{"formula": "InGa2PAs2", "sg": "Imm2", "xc": "PBEsol", "volume [Å³ per atom]": 23.5}
{"formula": "Na2KScF6", "sg": "Fm-3m", "xc": "PBEsol", "formation energy [eV per atom]": -3.09}
{"formula": "NbWO5", "sg": "Amm2", "case": "-1.2% equibiaxial strain in (001)", "xc": "PBE", "calculated band gap [eV]": 0.00}
{"formula": "AuNiSn2", "sg": "P3m1", "xc": "PBE", "density [g/cm³]": 10.06, "mean distance to the nearest neighbour [Å]": 2.649, "lattice constant a [Å]": 4.164, "lattice constant c [Å]": 16.26, "mean distance from the Ni site to its 8 nearest neighbours [Å]": 2.654}
{"formula": "BiVC2", "sg": "R3m", "xc": "LDA", "lowest optical phonon at the zone centre (negative if imaginary) [cm⁻¹]": 84.66}
{"formula": "SbVC2", "case": "2D sheet, under an in-plane biaxial strain of +2.4%", "xc": "PBE", "remark": "doubtful", "ionization potential [eV]": 5.68}
{"formula": "In2SbAlN4", "sg": "I-4", "xc": "SevenNet-l3i5 (machine-learned potential)", "remark": "doubtful: the cell is unstable against strain in DFT", "shear modulus (Hill average) [GPa]": 28.87, "Young's modulus (Hill average) [GPa]": 80.40, "elastic constant C11 [GPa]": 165.5, "elastic constant C12 [GPa]": 104.4, "elastic constant C13 [GPa]": 103.5, "elastic constant C33 [GPa]": 165.3}
{"formula": "RuCoIr2Si8", "sg": "P2/m", "xc": "PET-OMat-S (machine-learned potential)", "formation energy [eV per atom]": -0.42}
{"formula": "WSSe", "case": "sheet, -0.8% biaxial strain in its plane", "xc": "PBE0@PBE", "calculated band gap [eV]": 2.96}
{"formula": "WVO4", "sg": "Cmmm", "xc": "vdW-DF2", "volume [Å³ per atom]": 11.4}
{"formula": "Mg3ZnS3Se", "sg": "Pmm2", "case": "-1% equibiaxial strain in (001)", "xc": "PBEsol", "remark": "doubtful", "hole mass (harmonic mean over directions) [m_e]": 0.894}
{"formula": "Na2TaNO6", "sg": "R32", "xc": "PBEsol", "remark": "doubtful", "hole mass (harmonic mean over directions) [m_e]": 1.826}
{"formula": "MnNiF4", "sg": "Cmmm", "case": "-2.4% uniaxial deformation along [100], cell otherwise fixed", "xc": "PBEsol", "largest spin moment on one atom [μB]": 4.313, "uniaxial stress, positive in tension [GPa]": -5.076}
{"formula": "MgSiO3", "sg": "C2/m", "case": "at 6 GPa", "xc": "PBE", "density [g/cm³]": 3.380, "mean distance to the nearest neighbour [Å]": 1.701, "mean distance from the Mg site to its 6 nearest neighbours [Å]": 2.062, "expt.": "MgSiO3 (phase not stated) at ambient pressure: density = 3.28 g/cm³"}
{"formula": "LiSbTe2", "sg": "P-3m1", "case": "-3% uniaxial deformation along [0001], cell otherwise fixed", "xc": "vdW-DF-cx", "lowest optical phonon at the zone centre (negative if imaginary) [cm⁻¹]": 73.31}
{"formula": "Sn5GeSi10", "sg": "P2", "case": "-1% equibiaxial strain in (100)", "xc": "r2SCAN", "longest distance from Sn to its first shell of neighbours [Å]": 2.709, "strain normal to the (100) plane [%]": 0.802}
{"formula": "Fe2Co2Pd3Ni", "sg": "P2/m", "case": "-1.6% equibiaxial strain in (001)", "xc": "PBE", "calculated band gap [eV]": 0.00}
{"formula": "SnBiSbS4", "sg": "I-4m2", "xc": "PBEsol", "volume [Å³ per atom]": 24.8}
{"formula": "hexagonal lanthana", "sg": "P-3m1", "case": "+1.5% equibiaxial strain in (0001)", "xc": "PBEsol", "remark": "without LO-TO splitting", "highest zone-center phonon frequency [cm⁻¹]": 436, "expt.": "unstrained La2O3 (P-3m1): highest zone-centre phonon = 408 cm⁻¹ (single crystal, Raman spectroscopy)"}
{"formula": "zinc blende gallium(III) nitride", "sg": "F-43m", "case": "+1.5% uniaxial deformation along [111], cell otherwise fixed", "xc": "Stillinger-Weber (force field)", "energy relative to the unstrained cell [meV/atom]": 2.963, "uniaxial stress, positive in tension [GPa]": 5.490}
{"formula": "SiGe", "sg": "I-4m2", "xc": "PW91", "density of states within about 0.2 eV of the Fermi level [states/eV per atom]": 0.381, "mean Fermi velocity [10⁵ m/s]": 13.16}
{"formula": "Ge3Si", "sg": "P-3m1", "case": "(11-20) biaxial strain, ε∥ = +2%, ε⊥ = 0", "xc": "PBE0", "remark": "doubtful: the step to a band edge, which was taken from another method's bands, may not hold here", "calculated band gap [eV]": 0.00}
{"formula": "YSc2In2N5", "sg": "R3m", "case": "+0.8% biaxial strain in the (0001) plane", "xc": "LDA", "hole mass (harmonic mean over directions) [m_e]": 0.407, "energy relative to the unstrained cell [meV/atom]": 1.943, "mean in-plane stress, positive in tension [GPa]": 3.415}
{"formula": "PbCdSSe", "sg": "P3m1", "case": "+1% uniaxial deformation along [11-20], cell otherwise fixed", "xc": "PBE", "hole mass (harmonic mean over directions) [m_e]": 0.502, "energy relative to the unstrained cell [meV/atom]": 0.509, "uniaxial stress, positive in tension [GPa]": 0.775}
{"formula": "MgIn2GeO6", "sg": "P-6m2", "case": "at 16 GPa", "xc": "PBE", "volume [Å³ per atom]": 11.2}
{"formula": "MgZnO2", "sg": "Cm", "xc": "rigid-ion Morse (force field)", "bulk modulus [GPa]": 134}
{"formula": "ZrGe3O8", "sg": "P2/m", "xc": "SevenNet-0 (machine-learned potential)", "volume [Å³ per atom]": 10.6}
{"formula": "Rb2PtC2", "sg": "P-3m1", "xc": "PBE", "volume [Å³ per atom]": 27.2, "expt.": "volume = 26.08 Å³/atom (diffraction)"}
{"formula": "KNaMg2As2", "sg": "P4mm", "case": "-1.5% biaxial strain in the (100) plane", "xc": "PBE", "volume [Å³ per atom]": 25.0}
{"formula": "YRu2Si2", "sg": "I4/mmm", "xc": "vdW-DF2", "calculated band gap [eV]": 0.00}
{"formula": "Pb2ZrSnO6", "sg": "R3m", "xc": "PBE", "hole mass (harmonic mean over directions) [m_e]": 0.840}
{"formula": "TiZrC2", "sg": "P4/mmm", "case": "on the lattice of TiTaC2", "xc": "PBE", "mean distance to the nearest neighbour [Å]": 2.200, "mean distance from the Zr site to its 6 nearest neighbours [Å]": 2.205}